| Formula | Space group | Theory | Result | lab value |
|---|---|---|---|---|
| Nb₄Mo₅ | P3̄m1 | HSE06 | mean density of states in a window of roughly ±0.4 eV centred on E_F 0.461 states/eV per atom | - |
| MnSn₂ | I4/mcm | MACE-MPA-0 (machine-learned potential) | cell volume per atom 20.2 Å^3/atom | volume 20.13 Å³/atom (diffraction) |